Computed values

We ran DFT-PBEsol on TaNb$_3$Mo$_4$ (Pmmm) (+1.6% uniaxial strain along [010]) and found that its volume is 16.4 Å³ per atom.
When VPd (Pmma) is calculated with DFT (LDA), the volume is 13.3 Å³ per atom.
When Pd$_2$In$_3$ (P-3m1) (+2.4% uniaxial strain along [0001]) is calculated with DFT-HSE06, the volume is 20.1 Å³ per atom.
When Ni$_7$Au (Fm-3m) is calculated with OFR2, the volume is 11.3 Å³ per atom.
We ran DFT-HSE06 on fluorite-type SnO2 (Fm-3m) and found that its volume is 10.7 Å³ per atom. Experiment gives SnO2 (P42/mnm) a volume of 11.97 Å³/atom (diffraction).
We ran DFT-r2SCAN on BaBr$_3$ (P-1) and found that its volume is 40.6 Å³ per atom.
We ran DFT (LDA) on Ca$_3$Ga$_2$P$_4$ (C2/c) and found that its volume is 21.2 Å³ per atom.
When BeZnGe$_2$N$_4$ (I-4) is calculated with DFT-PBEsol, the volume is 10.2 Å³ per atom.